Simulation summary

compound  space group  system  functional  remark  net spin moment [μB per atom]  measured
NiPd2VGe2(001) slab  P2_1/m  7.2 Å slab  r2SCAN  -  0.46  -
CrRh4  I4/m  (110) surface, 8.4 Å film  BLYP  -  0.25  -
Ti2WO6  -  slab model of the (10-10) surface, ~13 Å thick, indexed on the ordered crystal's axes, outermost Ti replaced by V  LDA+U  -  0.20  -
NiIr2Fe(100) slab  I-4m2  5.5 Å slab  r2SCAN  -  1.13  -
Fe2EuP2  I4/mmm  -  r2SCAN  doubtful: it relaxed to a cell whose proportions differ from the given one's by over 8%  2.44  saturation moment per atom 1.34 μB (ThCr2Si2-type, powder, 2 K, magnetization vs field)
RuCs4O4  -  slab model of the (010) surface, ~13 Å thick, indexed on the ordered crystal's axes, outermost O replaced by S  PBEsol  doubtful: the cells may differ in a second way, such as a distortion that only some of them made, so their differences needn't come from the stated change  0.14  -
AlAgCo2(11-20) slab  P-6m2  6.7 Å slab  HISS  -  0.97  -
MnW2Ti(110) slab  F-43m  10.8 Å slab  rMS-RPBEl  -  0.23  -